DFT results

Formula; Symmetry; Functional; Atomic volume [A^3/atom]; experimental value
OPb; No. 15; r2SCAN+rVV10; 19.1; OPb (P4/nmm): volume 19.67 Å³/atom (182 K, diffraction)